When β-disodium disulfide (pressurized to 6 GPa) is calculated with r²SCAN, the electron effective mass is 0.60 mₑ.
When Rh2CdSn (Fm-3m) (on the lattice of Rh2CuSn) is calculated with PBEsol, the D(E) averaged from about 0.2 eV below to about 0.2 eV above EF is 0.550 states/eV per atom and the average vF is 4.097 10⁵ m/s.
We ran RPBE on Ruddlesden-Popper Mo₂Sr₃O₇ (I4/mmm) (biaxial ε∥ = +2%, (001) plane) (remark: doubtful) and found that its E_strain is 8.378 meV/atom.
When GeC3O8 (C2) is calculated with MACE-MPA-0+D3(BJ) (machine-learned potential) (remark: without LO-TO splitting), the highest-frequency Γ mode without LO–TO splitting is 1151 cm-1.
We ran LDA on CoSr₂LiN₂ (P4₂/mnm) (ferromagnetic) (remark: doubtful: it includes the strain energy of another functional's geometry) and found that its formation enthalpy is -0.9 eV per atom.
When AlZr₂C MAX phase (ε_biax = -3% in the (0001) plane, all other strains zero) is calculated with r2SCAN+rVV10, the D(E) averaged from about 0.2 eV below to about 0.2 eV above EF is 0.338 states/eV per atom.
We ran PBE on cadmoselite (cadmium(II) selenide) and found that its atomic volume is 30 Å3/atom. In experiments on CdSe (P63mc), the volume is 28.05 Å³/atom (diffraction).
We ran r²SCAN on ordered Sn₀.₂₅Ge₀.₇₅Se (Pm) (-2% [100] uniaxial strain) and found that its electron effective mass is 0.22 mₑ.
When ordered Sn₀.₃Si₀.₇ (R3m) (biaxial ε∥ = -0.8%, (0001) plane) is calculated with r²SCAN, the atomic volume is 24 Å3/atom.
When Hf2ZrSnS8 (P2/m) is calculated with PBE+D3(BJ), the shortest Hf–X distance (X in the first shell) is 2.545 Å and the longest Hf bond length in the first coordination shell is 2.554 Å.
We ran LDA on AlNiMn (P6₃/mmc) and found that its D(E) averaged from about 0.2 eV below to about 0.2 eV above EF is 0.695 states/eV per atom, its spin polarisation of the electronic states near the Fermi level is -38.46 % and its maximum atom-resolved spin moment is 2.940 μB.
We ran SevenNet-l3i5 (machine-learned potential) on wurtzite indium mononitride (P6₃mc) and found that its elastic stiffness coefficient c44 is 45.47 GPa, its VRH Poisson's ratio is 0.324, its empirically estimated Vickers hardness is 7.625 GPa, its longitudinal sound velocity vl (polycrystalline) is 5.403 km s⁻¹, its polycrystalline transverse sound velocity is 2.758 km s⁻¹ and its Debye temperature ΘD from the average sound velocity is 364.3 K. Experimentally, it has a Knoop hardness of 1140 kgf/mm² (wurtzite) and a Debye temperature of 660 K (calorimetric, fit over narrow temperature range, heat capacity Debye fit). Experimentally, InN (P63mc) has a C44 of 55 GPa (film, grazing-incidence inelastic x-ray scattering).
When t-hafnium dioxide (ε_biax = -3% in the (001) plane, all other strains zero) is calculated with HSE06@PBE, the computed lowest direct band-gap energy E_dir is 6.584 eV. Experimentally, unstrained HfO2 (monoclinic, P21/c) has a smallest direct gap of 5.61 eV (powder, 300 K, diffuse reflectance).
When Laves phase Bi₂K is calculated with r2SCAN+rVV10 (remark: doubtful: the k-mesh, or the interpolation on it, may be too coarse), the D(E) averaged from about 0.2 eV below to about 0.2 eV above EF is 0.624 states/eV per atom.
We ran PBEsol on GaB₃SbAs₃ (R3m) (remark: doubtful: the gap is so narrow that the bands may be crossed or inverted) and found that its computed band-gap energy is 0.1 eV.
When Ga₂BiLaO₆ (P4/mmm) is calculated with SevenNet-0 (machine-learned potential), the elastic stiffness coefficient c44 is 85.45 GPa, the VRH Poisson's ratio is 0.299, the longitudinal sound velocity vl (polycrystalline) is 5.900 km s⁻¹, the polycrystalline transverse sound velocity is 3.161 km s⁻¹ and the Debye temperature ΘD from the average sound velocity is 459.6 K.
When Cd2SnSe2Te (P3m1) (at 1.5 GPa) is calculated with PBE, the atomic volume is 26 Å3/atom.
We ran MS2 on trilithium hexahydroaluminate (Li₃AlH₆) (R3̄) (+1% [0001] uniaxial strain) and found that its atomic volume is 9 Å3/atom. Experiment gives unstrained Li3AlH6 (R-3) a volume of 8.94 Å³/atom (diffraction).
We ran PET-OMat-S (machine-learned potential) on CoPdOS (R3m) (+1.2% [0001] uniaxial strain) and found that its atomic volume is 13 Å3/atom.
When wurtzite gallium monophosphide (P6₃mc) is calculated with r2SCAN+D4, the atomic volume is 20 Å3/atom. Experimentally, GaP (F-43m) has a volume of 20.24 Å³/atom (diffraction).
When B2 RhAl (Pm-3m) (at 12 GPa) is calculated with WC, the D(E) averaged from about 0.2 eV below to about 0.2 eV above EF is 0.239 states/eV per atom and the average vF is 6.122 10⁵ m/s.
We ran SevenNet-0 (machine-learned potential) on ordered Sn₀.₅Si₀.₅O₂ (C2) (biaxial ε∥ = +1.5%, (100) plane) and found that its E_strain is 1.458 meV/atom and its mean in-plane stress (negative in compression) is 0.784 GPa.
We ran LDA+U on ordered Ba₀.₅Sr₀.₅TiO₃ (P4/mmm) and found that its atomic volume is 12 Å3/atom.
We ran GFN1-xTB (tight binding) on In2GaP3 (P3m1) (+1% biaxial strain in the (0001) plane) and found that its E_strain is 1.947 meV/atom and its mean in-plane stress (negative in compression) is 1.237 GPa.